Computed values

crystal & space group & case & functional & remark & result & expt. \\
\hline
rhombohedral barium metatitanate & - & +0.8% isotropic strain within the (10-10) plane & rigid-ion Morse (force field) & - & volume 13.0 A^3/atom & unstrained BaTiO3 (R3m): volume 12.84 Å³/atom (diffraction) \\
trigonal CdMgTe2 & No. 156 & - & DFT-PBEsol & - & calculated minimum vertical band gap 1.285 eV & - \\
tetragonal Al2InScN4 & No. 82 & uniaxial strain ∥ [001]: +2.4% & DFT-r2SCAN & - & volume 12.6 A^3/atom & - \\
In3Ga2AlN6 & P3m1 & - & PET-MAD-S 1.6+D3(BJ) (machine-learned potential) & - & volume 13.2 A^3/atom & - \\
orthorhombic NbVO4 & No. 51 & uniaxially strained by +3% along [010], zero transverse strain & DFT-PBE & - & mean distance to the closest neighbouring atom 1.886 Å; d_min(V–first shell) 1.794 Å; maximum distance from V to its first-shell neighbors 2.091 Å & - \\
monoclinic SnTi5N6 & No. 12 & +3% isotropic strain within the (001) plane & DFT-PBE & - & volume 10.6 A^3/atom & - \\
orthorhombic Sn3Ti2O10 & No. 65 & - & MACE-MPA-0 (machine-learned potential) & - & incompressibility 179 GPa & - \\
wurtzite gallium mononitride & No. 186 & +1.5% biaxial strain in (0001), no Poisson relaxation & DFT-PBEsol & - & mean distance to the closest neighbouring atom 1.965 Å; d_min(Ga–first shell) 1.965 Å; maximum distance from Ga to its first-shell neighbors 1.967 Å & - \\
hexagonal PtVSi & No. 189 & - & r²SCAN+rVV10 & not the ground state & calculated band-gap energy 0.00 eV & - \\
cubic dilithium oxide & No. 225 & +1% isotropic strain within the (111) plane & rigid-ion Morse (force field) & - & lowest optical phonon frequency at Γ (imaginary shown as negative) 469.8 cm-1 & - \\
tetragonal lithium metagallate & No. 123 & uniaxial strain ∥ [001]: +1.6% & DFT (LDA) & - & mean ε_trans -0.347 % & - \\
trigonal AlIn2AsSb2 & No. 156 & -0.8% isotropic strain within the (0001) plane & MACE-MPA-0 (machine-learned potential) & - & strain energy 1.112 meV atom⁻¹; avg. in-plane stress (+ = tension) -0.712 GPa & - \\